Simulation summary

According to MACE-MPA-0 (machine-learned potential), a neutral Si-site vacancy in Ta4AlSi in P4/mcc (24-atom cell, from the pure elements) has an E_form of 3.42 eV.
At the DFT-HSE06 level, W substituting for V in V2AlC MAX phase in P63/mmc (1 in 16) shows a density of states N(E) averaged over approximately EF ± 0.4 eV of 0.386 states/eV per atom.
According to PBEsol+SOC, m-lanthanum vanadate has a calculated widest DOS gap near the Fermi level EF of 3.515 eV and a calculated HOMO-LUMO energy gap ΔEHL of 3.515 eV. In experiments on LaVO4 (P21/c), the band gap is 3.4 eV (monoclinic monazite, powder, 300 K, diffuse reflectance).
According to DFT-r2SCAN, Na substituting for Co in Co2B in I4/mcm (1 in 16) has a density of states N(E) averaged over approximately EF ± 0.4 eV of 0.677 states/eV per atom, a spin polarization near EF of -62.04 %, a net μ_spin per cell of 19.39 Bohr magnetons and a maximum atom-resolved spin moment of 1.531 Bohr magnetons.
According to r²SCAN+rVV10, lead iron tantalate in I4/m (remark: not the ground state; doubtful) has a reciprocal of the direction-averaged inverse hole effective mass of 0.733 mₑ.
According to AM05, HfMn6Sn6 in P6/mmm has a density of states N(E) averaged over approximately EF ± 0.4 eV of 0.562 states/eV per atom, a spin polarization near EF of 0.51 % and a maximum atom-resolved spin moment of 2.198 Bohr magnetons. In experiments on HfMn6Sn6 (P6/mmm), the ordered moment is 2.18 μB (powder, for Mn, 2 K, neutron diffraction).
At the AM05 level, the manganese(II) nitride (0001) surface in R-3c (9.1 Å film) shows a total magnetic moment per atom of 1.11 μB per atom.
At the r²SCAN+SOC level, the (100) surface of Hf2IrSi2 in Immm (5.6 Å film) (remark: doubtful: it includes the strain energy of another functional's geometry) shows a surface energy per unit area of 2.58 J m-2.